Simulation summary

hexagonal Y-Pt-Pb compound YPt2Pb (space group P63/mmc)
functional: r2SCAN
volume: 21.1 Å³/atom

rhombohedral Sr-Tb-Al compound SrTbAl4 (space group R-3m)
functional: r2SCAN
remark: 4f moments left out
net moment: 0.00 μB/atom

BaAg5 (space group P6/mmm)
functional: PBE
volume: 23.4 Å³/atom
expt.: volume = 22.42 Å³/atom (diffraction)

orthorhombic vanadium iridium germanide VIrGe (space group Pnma)
functional: r2SCAN
volume: 14.9 Å³/atom

orthorhombic Ni2NpBN (space group Cmcm)
functional: r2SCAN
calculated band gap: 0.00 eV

triclinic lead tantalum fluoride PbTaF7 (space group P-1)
functional: r2SCAN
energy of formation: -3.23 eV/atom

trigonal actinium(III) oxide (Ac2O3) (space group P-3m1)
functional: G0W0 from r²SCAN
least direct gap by G0W0 from r2SCAN: 5.50 eV
excess of the least direct gap over the band gap by G0W0 from r2SCAN: 0.26 eV

monoclinic sodium bismuth fluoride Na2BiF5 (space group Cm)
functional: r2SCAN
energy of formation: -2.76 eV/atom

AlGa3As2P2 with a thickness of 1.4 µm and a doping concentration of 1 × 10¹⁵ cm⁻³
functional: VASP (PBE)
breakdown voltage: 54.3 V
log10 of the tunnelling current at breakdown: -18.2 A/cm²
electrons' ionisation threshold: 2.57 eV

ZnTe containing 10^16.55 Li atoms/cm³, grown at 450 °C and anion richness 1 (0 = anion-poor, 1 = anion-rich)
functional: VASP (PBEsol)
log10 of the holes per cm³: 17.80
acceptor level: 0.0447 eV
log10 of the solubility per cm³: 19.87
supersaturation: -0.732 eV

orthorhombic perovskite scandium aluminate
functional: DD-RSH-CAM
calculated band gap: 8.24 eV

hcp metallic lead(10-10) slab
functional: PBE
surface energy: 0.29 J/m2
expt.: Pb (fcc, Fm-3m): mean surface energy = 0.56 J/m²

rhombohedral barium plutonium nitride BaPuN2 (space group R-3m)
functional: r2SCAN
mean surface energy of the equilibrium shape: 0.53 J/m²
flatness of the equilibrium shape: 1
elongation of the equilibrium shape: 1.04
formation energy of a 5 nm particle: -1.089 eV per atom

rhombohedral lanthanum silver oxide LaAgO2 (space group R-3m)
functional: r2SCAN
net moment: 0.00 μB/atom

trigonal lead chloride iodide (PbICl) (space group P-3m1)
functional: r²SCAN+rVV10
net moment: 0.00 μB/atom

orthorhombic Y-Ir compound YIr(111) slab (space group Cmcm)
functional: r²SCAN+rVV10
work function: 4.03 eV